Simulation summary

Task: estimate the HSE06 result for Cs2TiPCl (P-6m2).
Answer: computed band gap 0.00 eV

Task: estimate the PBEsol+U result for orthorhombic perovskite BaTiO3 (remark: doubtful).
Answer: volume 12.8 Å³/atom
In experiments on it, the volume is 12.85 Å³/atom (diffraction).

Task: estimate the PET-OMat-S (machine-learned potential) result for monoclinic SnGe4SiN8 (C2/m).
Answer: volume 10.5 Å³/atom

Task: estimate the PBEsol result for α-Tl.
Answer: elastic Debye temperature 81.39 K
Experimentally, Tl (P63/mmc) has a Debye temperature of 78.5 K (low-temperature value).

Q: What does LDA give for GeSiS2Se2 (C2)?
A: The elastic Debye temperature is 236.8 K.

Q: What does HSE06@PBE give for trigonal CdZn2S3 (P3m1) (-1.5% uniaxial strain parallel to [11-20])?
A: The computed smallest direct gap is 2.325 eV.

Q: What does PBE+D3(BJ) give for orthorhombic W2Se3Te (Imm2) (biaxial ε∥ = -2.4%, (010) plane)?
A: The longest distance from Se to its first shell of neighbours is 2.535 Å and the strain normal to the (010) plane is 0.998 %.

Task: estimate the PBE result for half-Heusler LiMgAs (-0.75% uniaxial strain parallel to [001]).
Answer: computed smallest direct gap 1.621 eV

Task: estimate the PBE result for orthorhombic RbTeSeO6 (Imma).
Answer: density 4.921 g/cm³, mean distance to the nearest neighbour 2.059 Å, lattice constant a 7.089 Å, lattice constant b 7.271 Å, lattice constant c 10.16 Å and mean distance from the Rb site to its 6 nearest neighbours 3.075 Å

Q: What does SevenNet-l3i5 (machine-learned potential) give for orthorhombic Hf2ZrTiO8 (Pmm2)?
A: The volume is 11.1 Å³/atom.

Q: What does PBEsol give for orthorhombic Pt2GeSi (Pmc21) (biaxial ε∥ = +1%, (001) plane)?
A: The lattice constant a is 3.688 Å, the lattice constant b is 6.091 Å, the lattice constant c is 5.607 Å, the density is 12.94 g/cm³, the mean distance to the nearest neighbour is 2.442 Å and the shortest distance from Si to its first shell of neighbours is 2.399 Å.

Q: What does MACE-MPA-0 (machine-learned potential) give for tetragonal MgLaLuO4 (I4mm) (under 3 GPa)?
A: The volume is 12.5 Å³/atom.

Q: What does PET-OMat-S (machine-learned potential) give for trigonal YScInN3 (P-3m1) (ordered P-3m1 structure with 33% unlike-atom pairs)?
A: The shear modulus (Hill average) is 95.35 GPa, the Young's modulus (Hill average) is 239.4 GPa, the highest zone-centre vibration of the computed cell is 580.0 cm⁻¹, the energy relative to the P3m1 order is 0.062 meV/atom, the Poisson's ratio (Hill average) is 0.255 and the longitudinal speed of sound in a polycrystal is 6.865 km/s.

Task: estimate the SevenNet-0 (machine-learned potential) result for trigonal Hf6C5N (P-3m1).
Answer: bulk modulus 253 GPa

Q: What does r2SCAN give for monoclinic Li6SbFe5O12 (C2)?
A: The largest spin moment on one atom is 4.090 μB.

Q: What does GFN1-xTB (tight binding) give for rhombohedral Ga4NP2As (R3m)?
A: The volume is 20.5 Å³/atom.

Task: estimate the r²SCAN+rVV10 result for a nanosheet of GeSc2Se4 (under an in-plane biaxial strain of -1.5%).
Answer: energy relative to the unstrained cell 4.301 meV/atom and mean in-plane stress, positive in tension -2.501 N/m

Q: What does MACE-MPA-0 (machine-learned potential) give for InSc3O6 (R3)?
A: The shear modulus (Hill average) is 76.41 GPa, the Young's modulus (Hill average) is 198.4 GPa, the elastic constant C11 is 282.0 GPa, the elastic constant C12 is 132.6 GPa, the elastic constant C13 is 101.9 GPa and the elastic constant C33 is 246.0 GPa.

Q: What does RPBE give for hexagonal TiNbAlC (P-6m2) (+1% uniaxial strain parallel to [0001])?
A: The density of states within about 0.2 eV of the Fermi level is 0.343 states/eV per atom.

Q: What does revPBE+D3(BJ) give for monoclinic MgZnO2 (Pm) (remark: doubtful: it includes the strain energy of another functional's geometry)?
A: The formation energy is -1.99 eV/atom.

Task: estimate the PET-OMat-S (machine-learned potential) result for CrTiNbN3 (P3m1).
Answer: shear modulus (Hill average) 122.6 GPa, Young's modulus (Hill average) 315.2 GPa, elastic constant C11 428.8 GPa, elastic constant C12 160.7 GPa, elastic constant C13 172.6 GPa and elastic constant C33 346.5 GPa

Task: estimate the HSE06@PBE result for Mg4SnSiO8 (F-43m).
Answer: computed smallest direct gap 4.764 eV

Task: estimate the PBEsol result for tetragonal WCo6 (I4/mmm).
Answer: magnetic moment 1.23 μB/atom

Task: estimate the PBE0@PBE result for tetragonal BaO2 (I4/mmm).
Answer: computed band gap 4.66 eV

Task: estimate the LDA result for 2H-VSe2 (P63/mmc).
Answer: density of states within about 0.2 eV of the Fermi level 0.782 states/eV per atom, spin polarisation near the Fermi level -17.47 % and largest spin moment on one atom 0.483 μB

Q: What does PET-OMat-S (machine-learned potential) give for rhombohedral Cs2TeCl3I3 (R3m)?
A: The volume is 44.1 Å³/atom.

Q: What does PBEsol give for rhombohedral SnSi9 (R3m) (keeping the GeSi9 lattice)?
A: The density of states within about 0.2 eV of the Fermi level is 0.087 states/eV per atom.

Task: estimate the PBE result for HfTiSi2 (Pmn21) (-2.25% biaxial strain in the (001) plane).
Answer: lattice constant a 3.632 Å, lattice constant b 6.564 Å, lattice constant c 5.207 Å, density 7.558 g/cm³, mean distance to the nearest neighbour 2.502 Å and shortest distance from Ti to its first shell of neighbours 2.536 Å

Task: estimate the PBE result for tetragonal Cd2SSe (P-4m2) (biaxial ε∥ = +3%, (110) plane).
Answer: strain normal to the (110) plane -4.312 %

Task: estimate the PBE+D3(BJ) result for tetragonal In4P2AsSb (P-4m2) (biaxial ε∥ = -0.75%, (001) plane).
Answer: volume 28.6 Å³/atom

Task: estimate the SevenNet-0 (machine-learned potential) result for monoclinic PtPdNi2Si4 (Pm) (biaxial ε∥ = -2%, (010) plane).
Answer: energy relative to the unstrained cell 2.951 meV/atom and mean in-plane stress, positive in tension -1.727 GPa

Task: estimate the SevenNet-0 (machine-learned potential) result for cubic TiZn (Pm-3m) (keeping the TiFe lattice) (remark: without LO-TO splitting).
Answer: highest zone-center phonon 324 cm-1